{"formula": "CaCd₂ZnSe₄", "sg": "R3m", "xc": "HISS", "remark": "without LO-TO splitting", "highest zone-center phonon [cm-1]": 263}
{"formula": "Mo₃SnS₇Te", "sg": "P3m1", "xc": "r2SCAN+D3(BJ)", "volume [Å³/atom]": 19.8}
{"formula": "Sr₂ZnCuAs₂", "sg": "P-6m2", "xc": "PET-MAD-S 1.6 (machine-learned potential)", "shear modulus (Hill average) [GPa]": 33.72, "Young's modulus (Hill average) [GPa]": 83.06, "elastic constant C11 [GPa]": 110.2, "elastic constant C12 [GPa]": 33.65, "elastic constant C13 [GPa]": 29.16, "elastic constant C33 [GPa]": 71.01}
{"formula": "PdSeO₃ (palladium selenite)", "sg": "P2₁/m", "case": "-1.6% equibiaxial strain in (001)", "experiment": "PdSeO3 (P21/m): optical gap 2.71 eV (nanostructure, 2 layers, UV-vis absorption)", "xc": "r2SCAN0", "calculated band gap [eV]": 3.74}
{"formula": "monoclinic scandium oxyfluoride", "experiment": "volume 11.46 Å³/atom (diffraction)", "xc": "PET-OMat-S (machine-learned potential)", "volume [Å³/atom]": 11.8}
{"formula": "NiMgGa", "sg": "Amm2", "xc": "HSE06", "formation energy [eV/atom]": -0.28}
{"formula": "CsSnF2Br", "sg": "Cm", "case": "+1.5% uniaxial strain along [010]", "xc": "PBEsol", "volume [Å³/atom]": 30.0}
{"formula": "Co5Ni", "sg": "P4/mmm", "xc": "PBEsol", "elastic constant C13 [GPa]": 193.6, "elastic constant C33 [GPa]": 340.6, "elastic constant C44 [GPa]": 171.1, "largest spin moment on one atom [μB]": 1.673, "Poisson's ratio (Hill average)": 0.288, "longitudinal speed of sound in a polycrystal [km/s]": 6.568}
{"formula": "CsRbGa2O4", "sg": "I-4", "xc": "AM05", "electron effective mass [m_e]": 0.35}
{"formula": "InBi (indium bismuthide)", "sg": "P4/nmm", "case": "+2.25% [100]/[001] shear strain", "xc": "HLE17", "remark": "doubtful", "density of states within about 0.2 eV of the Fermi level [states/eV per atom]": 0.269}
{"formula": "Ta2SiP3", "sg": "P-4m2", "case": "on the lattice of Hf2SiP3", "xc": "PBEsol", "mean distance to the nearest neighbour [Å]": 2.598, "mean distance from the Ta site to its 9 nearest neighbours [Å]": 2.691}
{"formula": "MgPt₄ZnSb", "sg": "P4/mmm", "xc": "PET-OMat-S (machine-learned potential)", "lowest optical phonon at the zone centre (negative if imaginary) [cm⁻¹]": 66.45}